compound; symmetry; system; theory; remark; result; lab value
rutile SnO2; -; +1.2% uniaxial deformation along [100]; mBJ; -; computed minimum direct energy gap 2.634 eV; unstrained SnO2 (rutile, P42/mnm): band gap 3.8 eV (powder, UV-vis-NIR diffuse reflectance)
Cd3ZnSe2Te2; P3m1; -; vdW-DF2; -; incompressibility 34 GPa; -
Si4GeC3; P-43m; -1.6% biaxial strain in the (001) plane; HSE03; -; "N(E) within ~0.2 eV of EF 0.087 states/eV per atom; total energy per atom referenced to zero strain 6.882 meV/atom; mean in-plane stress σ∥ (positive = tensile) -5.570 GPa"; -
MgCdGe2As4; I-4; at a pressure of 2 GPa; GGA-PBEsol; without LO-TO splitting; top zone-centre optical mode 306 cm-1; -
InAl3Sb4; P-43m; -; GW (G0W0@HSE06); -; computed E_gap 1.6 eV; -
RbKCdTe2; I-4m2; -; GGA-PBEsol; -; incompressibility 16 GPa; -
In2GaAl2N5; R3m; -1% uniaxial deformation along [1-100]; GGA-PBEsol; without LO-TO splitting; top zone-centre optical mode 814 cm-1; -
rhombohedral perovskite KNbO3; -; ε_biax = +0.8% in the (11-20) plane; r²SCAN; -; "length of lattice vector c 7.041 angstrom; density ρ 4.544 g cm⁻³; ⟨dNN⟩ 2.063 angstrom; shortest K nearest-neighbour distance 2.764 angstrom; longest K–X distance (X = first-shell neighbor) 2.960 angstrom; strain component in the direction normal to (11-20) -0.483 %"; unstrained KNbO3 (orthorhombic, Amm2): density 4.617 g/cm³
Pd2PtCu; P4/mmm; -; EAM (force field); without LO-TO splitting; top zone-centre optical mode 225 cm-1; -
Ir3PtRh4; R-3m; -; MACE-MPA-0 (machine-learned potential); -; V/N 14 A^3/atom; -
Cs2Al2As2S; C2/m; at a pressure of 6 GPa; HSE06; -; "cell length a 12.76 angstrom; b-axis lattice constant 3.919 angstrom; length of lattice vector c 8.485 angstrom; density ρ 4.657 g cm⁻³; ⟨dNN⟩ 2.591 angstrom; shortest As nearest-neighbour distance 2.441 angstrom"; -
LaPd2Al; R-3m; -; GGA-PBEsol; -; heat of formation -0.9 eV atom⁻¹; -
KInO2; P6_3/mmc; -; AM05; -; "average high-frequency dielectric constant 3.862; static refractive index n(0) averaged over directions 1.965; ne − no -0.170"; -
Ba2AlBiO6; Fm-3m; -; mBJ; doubtful; direction-averaged hole mass mh (harmonic mean) 1.246 mₑ; -
Lu6CoRhNi4; I4/mmm; -; r²SCAN; -; magnetic moment per atom 0.1 Bohr magnetons per atom; -
CaYZn2Ge2; P-3m1; -; LDA; -; N(E) within ~0.2 eV of EF 0.384 states/eV per atom; -
NiAu3; P4/mmm; ε_biax = -1.5% in the (001) plane; r²SCAN; -; lowest zone-center optical phonon frequency (negative if imaginary) 63.05 cm-1; -
HfNbW2C4; Pmm2; -; SOGGA11; -; V/N 11 A^3/atom; -
HfZr3Zn2; P4mm; on the lattice of HfZr3Cu2; PET-OMat-S (machine-learned potential); without LO-TO splitting; top zone-centre optical mode 206 cm-1; -
PtRh2; I4/mmm; -; rMS-RPBEl; -; "N(E) within ~0.2 eV of EF 1.515 states/eV per atom; average band velocity magnitude at EF 4.330 10⁵ m/s"; -
Ga2SiS; I-42d; -; mBJ; doubtful; me* 0.26 mₑ; -
Sc3Al2N5; Immm; -; LDA; -; V/N 10 A^3/atom; -
AuCu3Zn4; P4/mmm; shear strain of +4.5% between the [100] and [001] directions; r²SCAN; -; "N(E) within ~0.2 eV of EF 0.244 states/eV per atom; total energy per atom referenced to zero strain 7.403 meV/atom; τ 3.782 GPa"; -
YScIn2N4; P4/mmm; ε_biax = +1.2% in the (001) plane; MS-PBEl; -; V/N 13 A^3/atom; -
Ca2ScC3; Immm; -; rSCAN; -; computed E_gap 0.0 eV; -
CrGe; P2_13; ε_biax = +1.5% in the (001) plane; rev-vdW-DF2+SOC; -; "N(E) within ~0.2 eV of EF 1.010 states/eV per atom; highest spin magnetic moment among all atomic sites 1.062 μ_B; maximum absolute site-resolved orbital moment m_orb 0.004 μ_B"; -
RbN3; R-3m; -; DD-PBE0; -; computed minimum direct energy gap 7.807 eV; -
ZnSnPAs; R3m; -; GGA-PBEsol; -; "Voigt–Reuss–Hill shear modulus 32.40 GPa; Hill Young's modulus EH 82.82 GPa; C11 120.9 GPa; C12 45.13 GPa; C13 28.90 GPa; C33 113.8 GPa"; -
wolframite-type ScNbO4; -; +1% uniaxial deformation along [001]; r²SCAN; -; V/N 12 A^3/atom; -
B2 FeSi; -; ε_biax = +3% in the (001) plane; GGA-PBEsol; doubtful; average band velocity magnitude at EF 1.714 10⁵ m/s; -
Y2Ag2Te3Se; Cm; -; TASK; -; direction-averaged hole mass mh (harmonic mean) 0.412 mₑ; -
MgLu2Zn; Fm-3m; -; r²SCAN; -; heat of formation -0.2 eV atom⁻¹; -